Simulation summary

MoSiC2 in P3m1 by DFT-r2SCAN => unit-cell parameter a 3.117 Å, length of lattice vector c 10.99 Å
Li2MnCoAs2 in No. 115, substitutional Ga impurity at the Li site (Ga_Li), 1 in 8 by DFT-PBE (remark: doubtful) => unit-cell parameter a 3.832 Å, length of lattice vector c 6.144 Å, mean distance between the dopant and its 9 nearest neighbours 2.733 Å, relative change in volume per atom -0.070 %
ZrTiSi2, (100) film, about 7 Å thick (on the ordered crystal's own axes) by DFT-PBEsol => unit-cell parameter a 5.140 Å, unit-cell parameter b 6.697 Å, average nearest-neighbor distance 2.491 Å, z_max − z_min of the atomic positions 5.713 Å
InMn2AlGe2 in No. 99, substitutional Si impurity at the Ge site (Si_Ge) (next to 1 Al, 4 In and 4 Mn), 25% Si by DFT-PBE => unit-cell parameter a 3.978 Å, length of lattice vector c 6.074 Å, mean distance between the dopant and its 9 nearest neighbours 2.677 Å, relative change in volume per atom -2.151 %
B2CTe in No. 160, substitutional As impurity at the Te site (As_Te), 25% As by rev-vdW-DF2 => unit-cell parameter a 3.042 Å, mean distance between the dopant and its 3 nearest neighbours 2.030 Å, relative change in volume per atom -3.158 %
C in No. 141, under -1% of biaxial strain in the (001) plane by DFT-PBEsol => unit-cell parameter a 2.490 Å, length of lattice vector c 3.559 Å
Ti3Co4Al5 in No. 6 by DFT-PBEsol => unit-cell parameter a 5.408 Å, unit-cell parameter b 3.618 Å, length of lattice vector c 8.534 Å
rhombohedral GeSe by rev-vdW-DF2 => unit-cell parameter a 3.962 Å, length of lattice vector c 10.19 Å, calculated density 5.451 g/cm³, average nearest-neighbor distance 2.676 Å, avg. interlayer spacing 3.397 Å; vs experiment: c = 10.01 Å (powder XRD); GeSe (Pnma): density 5.6 g/cm³
WMoSe2Te2 in No. 31 by r2SCAN+D3(BJ) => unit-cell parameter a 3.398 Å, unit-cell parameter b 6.120 Å, length of lattice vector c 13.45 Å, calculated density 8.227 g/cm³, average nearest-neighbor distance 2.612 Å, avg. interlayer spacing 6.724 Å
SnCuO2 in No. 99 by PBE+D3(BJ) => unit-cell parameter a 3.846 Å, length of lattice vector c 4.136 Å, calculated density 5.814 g/cm³, average nearest-neighbor distance 2.031 Å, avg. interlayer spacing 4.136 Å
SiGeO4 in No. 65 by DFT-PBE => unit-cell parameter a 6.144 Å, unit-cell parameter b 6.207 Å, length of lattice vector c 2.809 Å, calculated density 5.106 g/cm³, average nearest-neighbor distance 1.829 Å, shortest interatomic distance 1.815 Å
Hf2ZrCN2 in No. 107 by DFT-PBEsol => unit-cell parameter a 3.212 Å, length of lattice vector c 13.71 Å, calculated density 11.46 g/cm³, average nearest-neighbor distance 2.258 Å, shortest interatomic distance 2.229 Å